Simulation summary

We ran r2SCAN meta-GGA on W5Si3-type Cr<sub>5</sub>Si<sub>3</sub> (remark: in its own antiferromagnetic order) and found that its magnetic moment is 0.00 μB/atom.

Experimentally, NaBF4 (Cmcm) has a formation enthalpy of -1844.7 kJ/mol (298 K). When ferruccite (NaBF4) (space group Cmcm) is calculated with RPBE, the formation energy is -2.88 eV atom⁻¹.

In the lab, MnNi (P4/mmm) shows a volume of 11.89 Å³/atom (diffraction). When MnNi (space group P4/mmm) is calculated with PBE+D3, the volume is 11.3 Å^3/atom.

We ran rev-vdW-DF2 on PbAlO(BO3) (space group Pnma) and found that its theoretical E<sub>g</sub> is 2.80 eV.